MgVO2 (space group C2/m, no. 12) (-1% [100] uniaxial strain) was studied in LC-ωPBE, where its calculated E_gap equals 8.73 eV.
Within WC, MgZn2Te3 (space group P3m1) (on the lattice of MgCd2Te3) is found to have a calculated E_gap of 0.73 eV.
Within LDA, ordered In0.5Ga0.5P0.25As0.75 (space group Pmm2, no. 25) is found to have a calculated E_gap of 0.00 eV.
ordered TaZr0.25Ti0.75Si (space group C2/m, no. 12) was studied in r²SCAN, where its calculated E_gap equals 0.00 eV.
Within HSE06, ordered Cd0.25Zn0.75S (space group Amm2, no. 38) ((001) plane strained biaxially by -1.6%) is found to have a calculated E_gap of 2.83 eV. Experimentally, Cd0.25Zn0.75S (alloy, P63mc) has a band gap of 3.2 eV (film, optical absorption).
Within MS1, ordered CuInS0.5Te1.5 (space group C2, no. 5) is found to have a calculated E_gap of 0.23 eV.
ZnIn2SnO6 (space group R3) (+2.4% uniaxial strain along [0001], other dimensions held) was studied in v2-sregTM, where its calculated E_gap equals 1.42 eV.
Within r²SCAN, MgYSn2 (space group P4/mmm, no. 123) (+2.25% shear, axes [001] and [110]) is found to have a calculated E_gap of 0.00 eV.
B2NAs (space group P-4m2, no. 115) was studied in HSE06, where its calculated E_gap equals 0.91 eV.
ordered Mg0.8Zn0.2Se (space group R3m, no. 160) ([1-100] axis strained by +3%, remaining dimensions unchanged) was studied in HISS, where its calculated E_gap equals 3.22 eV.
Within vdW-DF-cx, V2O5 (space group P-1, no. 2) (-2% [100] uniaxial strain) is found to have a calculated E_gap of 1.64 eV. Experimentally, unstrained V2O5 (Pmmn) has a band gap of 2.4 eV.
AlB2N3 (space group I-4m2, no. 119) (P = 3 GPa) was studied in PBE0-1/3, where its calculated E_gap equals 6.05 eV.
Within PBEsol+D3, RbGaAsH (space group P3m1, no. 156) is found to have a calculated E_gap of 0.89 eV.
BaSr2CaPt (space group P4/mmm, no. 123) was studied in HSE12s, where its calculated E_gap equals 0.00 eV.
MgScPtAg (space group F-43m, no. 216) was studied in rSCAN, where its calculated E_gap equals 0.00 eV.
Within r²SCAN, 33R-SiC ((0001) plane strained biaxially by -1.5%) is found to have a calculated E_gap of 2.27 eV. When unstrained SiC (33R, R3m) is measured, the band gap is 3.0 eV (4.2 K).
LaNiBi (space group F-43m, no. 216) (+1.2% shear, axes [001] and [110]) was studied in HISS+SOC, where its calculated E_gap equals 0.35 eV.
In6WO12 (space group R-3, no. 148) (-2.4% [0001] uniaxial strain) was studied in PBE0, where its calculated E_gap equals 4.52 eV.
Within HSE12, MoPt2-type WPt2 ((001) plane strained biaxially by +1%) is found to have a calculated E_gap of 0.00 eV.
Ni2CuPb (space group I4/mmm, no. 139) was studied in vdW-DF3-opt2, where its calculated E_gap equals 0.00 eV.
La2Al3Sn (space group Pmm2, no. 25) was studied in HSE06, where its calculated E_gap equals 0.00 eV.
Within optB88-vdW, ordered MoS0.75Se0.5Te0.75 (space group P3m1, no. 156) is found to have a calculated E_gap of 0.00 eV.
K2CdBr2Cl2 (space group C2/m, no. 12) ((001) plane strained biaxially by -1.5%) was studied in LAK, where its calculated E_gap equals 4.12 eV.
Ba2Rh2Zn (space group R-3m) was studied in HSEsol, where its calculated E_gap equals 0.00 eV.